NaSbTeS (No. 160) was studied in r2SCAN+rVV10, where its calculated direct band gap equals 1.66 eV and its calculated band gap including spin-orbit coupling equals 1.13 eV.
Within DFT-HSE06, Li2MoO3(TeO3) (No. 14) is found to have a calculated direct band gap of 4.35 eV, a calculated band gap including spin-orbit coupling of 4.23 eV and a calculated min. direct gap (incl. SOC) of 4.31 eV.
In2Nb3Cl9 (C2/m) was studied in DFT-HSE06, where its calculated direct band gap equals 1.48 eV and its calculated band gap including spin-orbit coupling equals 1.39 eV.
Within DFT-HSE06, Y2PaMoO8 (Cmmm) is found to have a calculated direct band gap of 2.27 eV.
Within DFT-HSE06, Cu2Cr3TaS8 (No. 53) is found to have a calculated direct band gap of 0.74 eV and a calculated band gap including spin-orbit coupling of 0.73 eV.
Within DFT-HSE06, Ba2Mn2Sb2O (No. 194) is found to have a calculated direct band gap of 1.62 eV and a calculated band gap including spin-orbit coupling of 1.29 eV. When it is measured, the band gap is 0.59 eV (single crystal, transport gap).
Within DFT-HSE06, Pr(NH2SO3)3·2H2O (P-1) (remark: 4f levels left out) is found to have a calculated direct band gap of 7.46 eV.
trippkeite (copper(II) metaarsenite) was studied in DFT-HSE06, where its calculated direct band gap equals 3.84 eV.
TiS (I41md) was studied in DFT-HSE06, where its calculated direct band gap equals 0.14 eV and its calculated band gap including spin-orbit coupling equals 0.00 eV.
RbAlSi3O8 (No. 2) was studied in DFT-HSE06, where its calculated direct band gap equals 6.88 eV and its calculated band gap including spin-orbit coupling equals 6.80 eV.
Within DFT-HSE06, NaTlCaCl4 (No. 74) is found to have a calculated direct band gap of 5.37 eV, a calculated band gap including spin-orbit coupling of 4.91 eV and a calculated min. direct gap (incl. SOC) of 5.05 eV.
Pa2Am4O11 (No. 5) was studied in DFT-HSE06, where its calculated direct band gap equals 2.17 eV.
Within DFT-r2SCAN, CsLiZnS2 (No. 119) is found to have a calculated direct band gap of 3.18 eV.
Within DFT-r2SCAN, Ba3Y2MoO9 (No. 164) is found to have a calculated direct band gap of 2.32 eV.
Within DFT-HSE06, Fe3V2Sb(PO4)6 (No. 146) is found to have a calculated direct band gap of 1.73 eV and a calculated band gap including spin-orbit coupling of 1.69 eV.
Sr3AlO4F (No. 140) was studied in DFT-HSE06, where its calculated direct band gap equals 6.31 eV and its calculated band gap including spin-orbit coupling equals 5.92 eV.
Within DFT-HSE06, Yb2Cd(BO3)2 (No. 12) is found to have a calculated direct band gap of 1.27 eV, a calculated band gap including spin-orbit coupling of 0.73 eV and a calculated min. direct gap (incl. SOC) of 0.73 eV.
Ca2P2S6 (No. 12) was studied in DFT-HSE06, where its calculated direct band gap equals 3.64 eV and its calculated band gap including spin-orbit coupling equals 3.64 eV.
Within DFT-HSE06, NaCr(SO4)2 (No. 147) is found to have a calculated direct band gap of 5.08 eV.
AuInI4 (No. 82) was studied in DFT-HSE06, where its calculated direct band gap equals 2.38 eV, its calculated band gap including spin-orbit coupling equals 2.07 eV and its calculated min. direct gap (incl. SOC) equals 2.07 eV.
Ca2AgBiSe4 (P2/m) was studied in r2SCAN+rVV10, where its calculated direct band gap equals 1.12 eV and its calculated band gap including spin-orbit coupling equals 0.59 eV.
Within DFT-HSE06, Rb2Cu2HfTe4 (No. 21) is found to have a calculated direct band gap of 2.31 eV, a calculated band gap including spin-orbit coupling of 1.93 eV and a calculated min. direct gap (incl. SOC) of 2.27 eV.
LiAcRuH6 (No. 187) was studied in DFT-HSE06, where its calculated direct band gap equals 1.34 eV, its calculated band gap including spin-orbit coupling equals 0.89 eV and its calculated min. direct gap (incl. SOC) equals 1.28 eV.
CdCrF6 (No. 148) was studied in DFT-HSE06, where its calculated direct band gap equals 3.20 eV.
NiP3O9 (No. 2) was studied in DFT-HSE06, where its calculated direct band gap equals 1.57 eV.
Within DFT-HSE06, Ba4Ru3OsO12 (No. 166) is found to have a calculated direct band gap of 1.35 eV.
YCoF7 (No. 14) was studied in r2SCAN+U, where its calculated direct band gap equals 1.97 eV.
Within DFT-r2SCAN, Tl2SrNpF8 (No. 47) is found to have a calculated direct band gap of 1.50 eV and a calculated band gap including spin-orbit coupling of 1.44 eV.
MgSb4Se7 (No. 12) was studied in DFT-HSE06, where its calculated direct band gap equals 0.73 eV, its calculated band gap including spin-orbit coupling equals 0.58 eV and its calculated min. direct gap (incl. SOC) equals 0.58 eV.
alpha-Cu3V2O8 (P-1) was studied in DFT-HSE06, where its calculated direct band gap equals 3.32 eV.
Within DFT-HSE06, Sm3ONSe2 (No. 12) (remark: 4f levels left out) is found to have a calculated direct band gap of 2.85 eV.
Within DFT-HSE06, Na2NdBiS4 (No. 10) (remark: 4f levels left out) is found to have a calculated direct band gap of 2.85 eV.